Computed values

With PET-MAD-S 1.6 (machine-learned potential), we obtain for Hf2NbGa (P4/mmm) a cell volume per atom of 19.2 Å3/atom.
With r2SCAN, we obtain for Ta4C5 (I4/m) a cell volume per atom of 12.1 Å3/atom.
With MACE-MPA-0 (machine-learned potential), we obtain for Zn2Be2STe3 (Pmm2) a cell volume per atom of 23.9 Å3/atom.
With PBEsol, we obtain for ZnK2Rb2P2 (R3m) a cell volume per atom of 35.3 Å3/atom.
Calculations on NiZrSi (P4/nmm) with PBEsol yield a cell volume per atom of 14.8 Å3/atom.
Calculations on TaPt2 (Cmcm) with r2SCAN+rVV10 yield a cell volume per atom of 16.0 Å3/atom. Experimentally, it has a volume of 15.90 Å³/atom (diffraction).
With rVV10, we obtain for NbAsSe5 (P21/m) a cell volume per atom of 23.8 Å3/atom.
Calculations on SnZrS3Se (Pmn21) with HSE06+D3 yield a cell volume per atom of 24.5 Å3/atom.
With PBEsol, we obtain for CoIr2Sc3 (Cmmm) a cell volume per atom of 15.7 Å3/atom.
With HSE06, we obtain for Cr4Ta4TiHf3 (P2/m) a cell volume per atom of 16.7 Å3/atom.
Calculations on NbZr5C5 (C2/m) with SevenNet-0 (machine-learned potential) yield a cell volume per atom of 14.0 Å3/atom.
With r2SCAN, we obtain for Zn2Cd3SeTe4 (Imm2) a cell volume per atom of 31.2 Å3/atom.
Calculations on VNaCs2O4 (P21/m) with PET-OMAD-S (machine-learned potential) yield a cell volume per atom of 19.0 Å3/atom. In the lab, it shows a volume of 20.14 Å³/atom (diffraction).
With PBEsol, we obtain for NbCs2Br2I4 (C2/m) a cell volume per atom of 38.6 Å3/atom.
With PBEsol, we obtain for Sn2Au3Sb2 (P-1) a cell volume per atom of 23.8 Å3/atom.
Calculations on Zn7Hf6 (R-3m) with PBEsol yield a cell volume per atom of 16.8 Å3/atom.
With SevenNet-0 (machine-learned potential), we obtain for GaTaHfC (P-3m1) a cell volume per atom of 15.5 Å3/atom.
Calculations on Ni3Mo (P63/mmc) with PBEsol yield a cell volume per atom of 11.5 Å3/atom. In the lab, Ni3Mo (Pmmn) shows a volume of 11.90 Å³/atom (diffraction).
With HSE06, we obtain for NiPtHf2Si2 (R3m) a cell volume per atom of 17.3 Å3/atom.
With PBEsol, we obtain for SnIn2Se (I-42d) a cell volume per atom of 32.3 Å3/atom.
Calculations on AgLaSb2 (P4/nmm) with PBEsol yield a cell volume per atom of 25.5 Å3/atom.
With r2SCAN, we obtain for MgTiNi2Bi2 (I-42d) a cell volume per atom of 19.0 Å3/atom.
With PBEsol, we obtain for HgCdTe2 (Fdd2) a cell volume per atom of 34.4 Å3/atom.
With PBEsol, we obtain for TlCl (Fm-3m) a cell volume per atom of 31.7 Å3/atom. Experimentally, TlCl (Pm-3m) has a volume of 29.68 Å³/atom (diffraction).